DFT results

HSE06 gives hexagonal Ag<sub>3</sub>F<sub>2</sub> (space group P6<sub>3</sub>/mcm, No. 193) a formation energy from the elements of -0.84 eV/atom.
r2SCAN predicts that monoclinic ScRh<sub>3</sub>B (space group Cm, No. 8) (non-spin-polarized) has a formation energy from the elements of -0.75 eV/atom.
r2SCAN predicts that rhombohedral PbGeTe<sub>2</sub> (space group R3m, No. 160) has a formation energy from the elements of -0.23 eV/atom.
r2SCAN predicts that LiMgBe2H7 (space group C2) has a formation energy from the elements of -0.21 eV/atom.
r2SCAN gives cubic PbGd<sub>2</sub>Se<sub>4</sub> (space group Fd-3m, No. 227) a highest magnetic moment on any atom of 6.99 Bohr magnetons, a saturation magnetic polarisation J<sub>s</sub> of 0.00 T and an energy by which FM order is favored over the best competing order of -1.5 meV per magnetic atom.
HSE06 gives thortveitite-type In2Ge2O7 (space group C2/m) a calculated band gap of 3.86 eV. Experiment gives In2Ge2O7 (C2/m) a band gap of 4.43 eV.
PBE predicts that orthorhombic Ce<sub>3</sub>B<sub>14</sub> (space group Cmmm, No. 65) has a formation energy from the elements of -0.47 eV/atom.
r2SCAN gives tetragonal Li<sub>2</sub>NiH<sub>6</sub> (space group P4<sub>2</sub>/mnm, No. 136) (non-spin-polarized) a formation energy from the elements of -0.15 eV/atom.
r²SCAN+rVV10 predicts that tetragonal Cs<sub>2</sub>CaBr<sub>4</sub> (space group P4/mmm, No. 123) has a magnetization M of 0.00 Bohr magnetons per atom.
r²SCAN+rVV10 gives Cs2CdI2Br2 (space group Ama2) a formation energy from the elements of -1.49 eV/atom.
HSE06 predicts that cubic Ca<sub>3</sub>AsN (space group Pm-3m, No. 221) has a calculated band gap of 1.50 eV.
HSE06 predicts that orthorhombic Ca<sub>2</sub>RuO<sub>4</sub> (space group Pbca, No. 61) has an average altermagnetic splitting ⟨ΔE⟩ from HSE06 of 0.000 eV.
r²SCAN+U gives delafossite CuAlO2 (space group R-3m) a magnetization M of 0.00 Bohr magnetons per atom.
r2SCAN gives LiLa2P2 (space group P4/nmm) a magnetization M of 0.00 Bohr magnetons per atom.
r2SCAN gives CaPt6B4 (space group P-3m1) (no spin) a mass density of 12.23 g/cm3, a cohesive energy of 5.99 eV/atom and a density of states at the Fermi level of 0.28 per eV per atom.
PBEsol+DMFT at 600 K gives AcTiO3 (space group R-3c) (double counting: following, kelvin: 600) a magnetic-ion share of the DMFT DOS at the gap edge where that share is smaller (0 if gapless or if a wide band sets the gap) of 0.0 %.
r2SCAN predicts that hexagonal RbPbVO<sub>4</sub> (space group P6<sub>3</sub>, No. 173) has a shear elastic modulus of 6.5 GPa and a Young's modulus (Y) of 18 GPa.
r2SCAN gives hexagonal CaNi<sub>5</sub> (space group P6<sub>3</sub>mc, No. 186) a mass density of 7.08 g/cm3, a decomposition energy (negative if stable) of 161 meV per atom, a cohesive energy of 4.14 eV/atom and a density of states at the Fermi level of 1.16 per eV per atom. In experiments on CaNi5 (P6/mmm), the density is 6.5 g/cm³.
PBE predicts that hexagonal Ni<sub>2</sub>ZrSi (space group P6<sub>3</sub>/mmc, No. 194) has a formation energy from the elements of -0.74 eV/atom.
r²SCAN+U gives cubic Ba<sub>2</sub>CaUO<sub>6</sub> (space group Fm-3m, No. 225) a calculated direct band gap of 2.75 eV.
r2SCAN gives cubic Ti<sub>3</sub>In (space group Pm-3m, No. 221) a magnetization M of 1.16 Bohr magnetons per atom.
r2SCAN gives Cu3Cr3S4I4 (space group R3m) a mass density of 5.21 g/cm3, a decomposition energy (negative if stable) of 149 meV per atom and a cohesive energy of 3.30 eV/atom.
r2SCAN gives cubic NbFeCo<sub>2</sub> (space group Fm-3m, No. 225) a volume of 13.1 Å³ per atom.
r²SCAN+U predicts that monoclinic Ba<sub>4</sub>Co<sub>2</sub>Sc<sub>2</sub>O<sub>11</sub> (space group Cm, No. 8) has a highest magnetic moment on any atom of 2.93 Bohr magnetons, a saturation magnetic polarisation J<sub>s</sub> of 0.00 T and an energy by which FM order is favored over the best competing order of -8 meV per magnetic atom.
r2SCAN gives Sr3IrCl3 (space group Pm-3m) a bulk elastic modulus of 40 GPa.
HSE06 gives rhombohedral Tl<sub>3</sub>In<sub>3</sub>Se<sub>2</sub>S<sub>4</sub> (space group R-3m, No. 166) a calculated direct band gap of 1.64 eV.
HSE06 predicts that monoclinic Sb<sub>3</sub>O<sub>6</sub>TeCl (space group Cm, No. 8) has a calculated direct band gap of 4.03 eV.
r2SCAN predicts that RbBaRuO4 (space group P4/nmm) has a highest magnetic moment on any atom of 1.27 Bohr magnetons, a saturation magnetic polarisation J<sub>s</sub> of 0.00 T and an energy by which FM order is favored over the best competing order of -76 meV per magnetic atom.
r2SCAN predicts that Mn2FeCo3Si3 (space group Amm2) has a mass density of 6.69 g/cm3, a decomposition energy (negative if stable) of 67 meV per atom, a cohesive energy of 4.74 eV/atom and a density of states at the Fermi level of 0.49 per eV per atom.
r2SCAN predicts that monoclinic Ca<sub>2</sub>Co<sub>2</sub>Si (space group C2/c, No. 15) has a mass density of 4.02 g/cm3, a decomposition energy (negative if stable) of 184 meV per atom, a cohesive energy of 3.80 eV/atom and a density of states at the Fermi level of 0.35 per eV per atom.
r2SCAN predicts that Cu9O2(PO4)4(OH)2 (space group P-1) has a current spin polarization along the optimal direction of 0.0 %, a maximal altermagnetic spin-splitting energy of 0.00 eV and an average altermagnetic spin splitting of 0.000 eV.
PBE+U predicts that orthorhombic KFeO<sub>2</sub> (space group P2<sub>1</sub>2<sub>1</sub>2<sub>1</sub>, No. 19) has a volume of 16.7 Å³ per atom. Experimentally, KFeO2 (Pbca) has a volume of 15.55 Å³/atom (diffraction).